[CHGNet 0.3.0 (machine-learned potential)] WMoSn (I4/mmm), +0.5% biaxial strain in the (001) plane: V/N = 19.8 Å³/atom
[DFT-LDA] V4Co4SiGe3 (P-43m): V/N = 13.0 Å³/atom
[DFT (PBEsol)] ordered In0.2Al0.8Sb (I-4m2), -1.6% biaxial strain in the (001) plane: V/N = 29.7 Å³/atom
[r²SCAN-L] D022 titanium trialuminide (I4/mmm): V/N = 15.5 Å³/atom
[DFT (PBEsol)] LaYCu2S4 (P-3m1): V/N = 26.8 Å³/atom
[r2SCAN meta-GGA] CaZn7O8 (P3m1), +1.5% biaxial strain in the (10-10) plane: V/N = 12.5 Å³/atom
[DFT (PBEsol)] ScTiAl4 (F-43m): V/N = 16.7 Å³/atom
[r²SCAN+D3(BJ)] TaNbSSe3 (P3m1): V/N = 21.6 Å³/atom
[HSE06 hybrid DFT] V2CuCS2 (P3m1): V/N = 12.5 Å³/atom
[r2SCAN meta-GGA] Zr3Ag (Pm-3n): V/N = 21.4 Å³/atom; vs experiment: Zr3Ag (P4/mmm): volume = 20.78 Å³/atom (diffraction)
[HSE06 hybrid DFT] PdCuZn4 (C2/m): V/N = 14.0 Å³/atom
[DFT (PBEsol)] K5CuO2Te (P4/mmm): V/N = 28.2 Å³/atom